* AmK2TeO6 in Fm-3m: r²SCAN V/N 14 Å³/atom
* Ba2Ru3O9 in I23: r²SCAN V/N 15 Å³/atom
* PaMgRb2S4 in P2/m: r2SCAN+rVV10 V/N 26 Å³/atom
* Np2Tl3O7 in P-1: r²SCAN V/N 17 Å³/atom
* CoFeSi in P-3m1: r²SCAN V/N 11 Å³/atom
* PtRhBa4 in P21/c: r²SCAN V/N 42 Å³/atom
* Mg3Sb2 in P-3m1: revTPSS V/N 26 Å³/atom; vs experiment: volume = 26.18 Å³/atom (diffraction)
* spinel Cr2FeS4: r²SCAN V/N 18 Å³/atom; vs experiment: volume = 17.85 Å³/atom (diffraction)
* FrMn(O2)Cl3 in Pcca: r2SCAN+U+rVV10 V/N 26 Å³/atom
* U2AgBa3S9 in P3m1: r2SCAN+rVV10 V/N 27 Å³/atom
* Rh2MgCa6 in Immm: r²SCAN V/N 29 Å³/atom
* PaOBr in P2/m: r2SCAN+rVV10 V/N 22 Å³/atom
* CrAsF in C2/m: r2SCAN+rVV10 V/N 15 Å³/atom
* BaSc3B4O12 in R32: r²SCAN V/N 12 Å³/atom
* Pu3TlO9 in Cmmm: r²SCAN V/N 17 Å³/atom
* TlCs6Te4 in P63mc: r2SCAN+rVV10 V/N 49 Å³/atom
* V2CrO6 in P-1: r2SCAN+U V/N 13 Å³/atom
* marcasite-type RuSb2: revTPSS V/N 21 Å³/atom; vs experiment: volume = 21.05 Å³/atom (diffraction)
* BiHf2 in I4/mmm: r²SCAN V/N 23 Å³/atom
* BiNa2Cl6 in C2/m: r2SCAN+rVV10 V/N 27 Å³/atom
* Cs3Ca2Cl6 in I4/mmm: r2SCAN+rVV10 V/N 35 Å³/atom
* Ti2La3Sr2O10 in Pm: r2SCAN+U V/N 14 Å³/atom
* NiTaBaS3 in P21/m: r²SCAN V/N 20 Å³/atom
* K6OCl3 in R-3c: r2SCAN+rVV10 V/N 31 Å³/atom
* Al2Y3 in P42/mnm: r²SCAN V/N 26 Å³/atom
* RbC6O2Br4 in P212121: r²SCAN V/N 21 Å³/atom; vs experiment: volume = 20.20 Å³/atom (293 K, diffraction)
* Cd2Re2O7 in Fd-3m: GGA-PBEsol V/N 12 Å³/atom; vs experiment: volume = 12.13 Å³/atom (diffraction)
* Ir2La4Sb in Cmcm: r²SCAN V/N 31 Å³/atom
* Cr3Co3Te2O16 in Cm: r2SCAN+U V/N 11 Å³/atom
* K2MgPaS4 in P2/m: r2SCAN+rVV10 V/N 25 Å³/atom
* Ca2CoRuO6 in P-1: r2SCAN+U V/N 11 Å³/atom